First-principles data

Formula, Symmetry, System, measured, Functional, Remark, Result
LuF3, P-3c1, "(0001) surface, 3.4 Å film", -, DFT (PBE), -, CBM depth below vacuum 2.7 eV
Cs₂O(112̄0) surface, R3̄m, d_slab = 8.5 Å, "bulk Cs2O (R-3m): smallest direct gap = 2.2 eV (powder, 4.2 K, optical absorption)", HSE06@PBE, -, "calculated direct gap E_g,dir 1.929 eV"
SiGeO₄, C222₁, -, -, PET-OMAD-S (machine-learned potential), -, mixing energy relative to SiO₂ and GeO₂ in the P41212 structure 13.30 meV per atom
GeSi3O8, Cmmm, -, -, DFT (PBEsol), -, length of lattice vector a 5.987 Å; b lattice parameter 6.033 Å; c 5.474 Å
Ga₂O₃, -, "film, in (100) orientation,, about 12 Å thick, with aluminum in place of the outermost gallium", -, DFT-LDA, -, IP 7.1 eV
rhombohedral WS₂, -, "freestanding sheet, layer number N = 1", "bulk WS2 (3R, R3m): smallest direct gap = 2.06 eV (77 K, A exciton transition energy, exciton binding not added)", HSE06@PBE, -, "calculated direct gap E_g,dir 2.472 eV"
GaAl₇Te₄Se₄, -, freestanding sheet, -, DFT (PBE), doubtful: it includes the strain energy of another functional's geometry, E_mix (reference: Ga₂TeSe and Al₂TeSe sheets of the same type) -8.949 meV per atom
CrW₂HfN₂(110) surface, P4mm, d_slab = 4.3 Å, -, DFT (PBEsol), doubtful, calculated E_gap 0.0 eV
NbB, I4/mmm, -, -, DFT (PBEsol), -, density of states within about 0.4 eV of the Fermi energy 0.213 states/eV per atom
Ba2PtAuAs2, P-6m2, -, -, DFT (PBE), -, elastic stiffness c33 80.54 GPa; elastic stiffness c44 23.81 GPa
TiInF₄(110) surface, P4̄3m, d_slab = 7.2 Å, -, DFT (PBEsol), -, surface energy σ 0.0 J m-2
Ni₂Fe₃(010) surface, Fmmm, d_slab = 5.7 Å, -, DFT (PBE), -, WF 4.7 eV